Calculated properties

At the GFN1-xTB (tight binding) level, Ge2C3 [R-3m, no. 166] shows a volume per atom of 11.2 Å^3/atom.
According to PBE, MgZn2O3 [P63mc] has a volume per atom of 12.3 Å^3/atom.
According to PBE+U, NaLaHf2O6 [P4/mmm] has a volume per atom of 13.8 Å^3/atom.
At the PBEsol level, indium gallium oxide (InGaO3) [Cm, no. 8] ((001) biaxial strain, ε = +2.4%) shows a volume per atom of 12.5 Å^3/atom. In experiments on unstrained InGaO3 (P63/mmc), the volume is 11.42 Å³/atom (diffraction).